{"compound": "scandium aluminum oxide Sc3AlO", "space_group": "#221", "system": "spin-orbit: if heavy", "method": "r²SCAN", "minimum over directions of the phonon-limited resistivity ρ at 300 K (r2SCAN, with SOC correction if any) [μΩ cm]": 31.47, "resistivity along the most resistive direction divided by that along the least resistive (r²SCAN, any spin-orbit correction included)": 1.00, "ρph(77 K) from Ziman's formula (r2SCAN, with any SOC correction) [μΩ cm]": 3.09, "temperature coefficient of the phonon-limited resistivity at 300 K [% per K]": 0.400, "Drude relaxation time at 300 K (r2SCAN, with any spin-orbit correction) [fs]": 11.2, "plasma frequency (r2SCAN, with any SOC correction) [eV]": 3.73}
{"compound": "stannite Cu2ZnSiTe4", "method": "HSEsol", "ΔHf [eV per atom]": -0.29}
{"compound": "CuIn2AsTe2", "space_group": "#44", "method": "r2SCAN+rVV10", "ΔHf [eV per atom]": -0.28}
{"compound": "ordered In0.75Ga0.25P", "space_group": "#215", "method": "DD-RSH-CAM with spin-orbit coupling", "theoretical difference between the lowest direct and fundamental band gaps (E_dir − Eg) in DD-RSH-CAM [eV]": 0.00}
{"compound": "TaV2C", "space_group": "P4/nmm", "method": "linear response in PBEsol", "EPC constant λ": 0.51}
{"compound": "vanadium gallium carbide V5GaC2", "space_group": "#63", "system": "no spin", "method": "r2SCAN+rVV10", "mean atomic volume [Å^3/atom]": 11.5}
{"compound": "erbium iron germanide ErFe2Ge2", "space_group": "#139", "system": "j: 0.3, double counting: fixed, bands: r2scan, kelvin: 600, wavelength: 5000", "experimental value": "ErFe2Ge2 (I4/mmm): band gap = 0 eV (metallic, no gap)", "method": "r2SCAN+DMFT at 600 K with J = 0.3 eV and a fixed double counting", "remark": "4f levels left out", "Eg from paramagnetic DMFT optics [eV]": 0.0, "5000 nm optical reflectivity within DMFT [%]": 85, "optical absorption coefficient α at λ = 5000 nm (DMFT) [per μm]": 29.1, "DMFT optical conductivity integrated up to 0.5 eV, normalized to the band-structure value [%]": 79, "solar absorptivity of the planar metal surface from dynamical mean-field theory [%]": 48.2, "light transmittance τv (metal film, thickness 10 nm, DMFT) [%]": 27}
{"compound": "hexagonal close-packed osmium", "system": "(0001) face", "method": "r²SCAN", "surface energy per unit area [J/m2]": 3.22}
{"compound": "ZrGe2O6", "space_group": "P42/mnm", "method": "r2SCAN+rVV10", "net magnetic moment μ [μB/atom]": 0.00}
{"compound": "InGeTe3", "space_group": "R-3", "method": "HSE06", "theoretical direct gap Eg^dir [eV]": 1.31, "theoretical band-gap energy (incl. SOC) [eV]": 1.03, "calculated density [g/cm³]": 5.52, "ΔE vs. competing phases [meV per atom]": -10}
{"compound": "ZnSnSbAs", "space_group": "#9", "method": "r2SCAN+rVV10", "LTC in the direction of easiest heat flow at 300 K from the phonon Boltzmann equation at the r2SCAN level [W/(m·K)]": 12.72, "κL enhancement of the isotopically pure crystal over natural abundance at 300 K in r2SCAN with van der Waals interactions [%]": 1.77}
{"compound": "Be2TeSe", "space_group": "I-42d", "method": "r2SCAN, harmonic", "lowest zone-center optical phonon frequency from r2SCAN (imaginary modes shown as negative) [cm⁻¹]": 117, "ω_max(Γ) (r2SCAN, no LO-TO splitting) [cm⁻¹]": 568, "minimum r2SCAN phonon frequency at cell-doubling zone-boundary points (negative if imaginary) [cm⁻¹]": 82, "wavenumber of the largest imaginary mode at the r²SCAN level (written as negative, 0 if absent) [cm⁻¹]": 0, "phonon cutoff frequency from r2SCAN [cm⁻¹]": 568, "mean phonon wavenumber at the r²SCAN level [cm⁻¹]": 300}